rhombohedral In$_{5}$CuSe$_{6}$S$_{2}$ (R3m, #160), lattice parameters set to Sc$_{5}$CuSe$_{6}$S$_{2}$ values; r²SCAN; mean distance to the nearest neighbour: 2.496 Å; mean distance from the In site to its first shell of neighbours: 2.673 Å
PtCo4Ni3 (Pmm2), -1% biaxial strain in the (010) plane; HISS (remark: doubtful: the cells may be in different spin or electronic states, so their differences needn't come from the stated change); magnetic moment: 1.32 μB/atom
monoclinic Mo$_{4}$Ru$_{6}$CoNi (Cm, #8), -1.5% [001] uniaxial strain; r²SCAN; density of states within about 0.4 eV of the Fermi level: 0.985 states/eV per atom; energy relative to the unstrained cell: 2.962 meV/atom; uniaxial stress, positive in tension: -4.511 GPa
NbMo3Se2Te6 (P3m1); rev-vdW-DF2; volume: 24.7 Å³/atom
orthorhombic BaGaBO$_{4}$ (Pnma, #62), lattice parameters set to PbGaBO$_{4}$ values; B3LYP; theoretical smallest direct gap: 5.608 eV
tetragonal Ce$_{2}$S$_{2}$Te (I4/mmm, #139); GGA-PBEsol; magnetic moment: 0.40 μB/atom
tetragonal Ta$_{5}$WCr$_{4}$ (P4/mmm, #123); GGA-PBEsol; volume: 14.8 Å³/atom
GaAlBi2 (Aem2); GGA-PBEsol; density: 6.701 g/cm³; mean distance to the nearest neighbour: 2.742 Å; lattice constant a: 8.997 Å; lattice constant b: 8.976 Å; lattice constant c: 12.63 Å
orthorhombic MnAl$_{2}$Ge (Cmcm, #63); SCAN+rVV10 (remark: doubtful: it includes the strain energy of another functional's geometry); formation energy: -0.13 eV/atom
Pt2NiCuAl6 (P3m1); MACE-MPA-0 (machine-learned potential); elastic constant C44: 74.46 GPa; Poisson's ratio (Hill average): 0.287; longitudinal speed of sound in a polycrystal: 5.708 km/s; transverse speed of sound in a polycrystal: 3.120 km/s; elastic Debye temperature: 417.7 K
tetragonal UCo$_{2}$Ge$_{2}$ (I4/mmm, #139), biaxial ε$_{∥}$ = +0.8%, (001) plane; LDA (remark: doubtful: the cell isn't fully relaxed); volume: 15.0 Å³/atom [experiment: unstrained UCo2Ge2 (I4/mmm): volume = 15.81 Å³/atom (diffraction)]
WRu2Ni3Al4 (P4mm); r2SCAN+rVV10; theoretical band gap: 0.00 eV
trigonal TiNbNi$_{2}$Zn$_{2}$ (P-3m1, #164), biaxial ε$_{∥}$ = +0.75%, (0001) plane; HLE17; theoretical band gap: 0.00 eV
ScRuC2 (P4/nmm); PET-OMat-S (machine-learned potential) (remark: without LO-TO splitting); highest zone-center phonon: 1218 cm-1
monoclinic C$_{2}$H$_{6}$Zn (P2$_{1}$/c, #14); DD-RSH-CAM; theoretical smallest direct gap: 7.405 eV
Lu3O (P6322); SevenNet-l3i5 (machine-learned potential) (remark: without LO-TO splitting); highest zone-center phonon: 192 cm-1
tetragonal CrCo$_{8}$ (I4/mmm, #139); SevenNet-0 (machine-learned potential); bulk modulus: 123 GPa
Ag4TeSe5 (I4/m); rev-vdW-DF2; density of states within about 0.2 eV of the Fermi level: 0.506 states/eV per atom
trigonal NbW$_{3}$S$_{7}$Te (P3m1, #156); GFN1-xTB (tight binding); density of states within about 0.4 eV of the Fermi level: 0.276 states/eV per atom; shear modulus (Hill average): 26.87 GPa; Young's modulus (Hill average): 70.90 GPa; elastic constant C11: 183.2 GPa; elastic constant C12: 30.63 GPa; elastic constant C13: 17.66 GPa
orthorhombic Co$_{5}$Ga$_{6}$ (Immm, #71); GGA-PBEsol; density of states within about 0.4 eV of the Fermi level: 0.545 states/eV per atom
cubic VMnFe$_{4}$ (F-43m, #216), lattice parameters set to VMoFe$_{4}$ values; BEEF-vdW (remark: doubtful); density of states within about 0.2 eV of the Fermi level: 0.859 states/eV per atom; spin polarisation near the Fermi level: -16.73 %; largest spin moment on one atom: 3.440 μB
half-Heusler YNiBi, biaxial ε$_{∥}$ = -1%, (001) plane; optB88-vdW; theoretical band gap: 0.21 eV
CdHg3Zn3Te7 (R3m); WC (remark: doubtful: it includes the strain energy of another functional's geometry); formation energy: -0.20 eV/atom
AuCu2Mg (I-4m2); HSE; lowest optical phonon at the zone centre (negative if imaginary): 100.5 cm⁻¹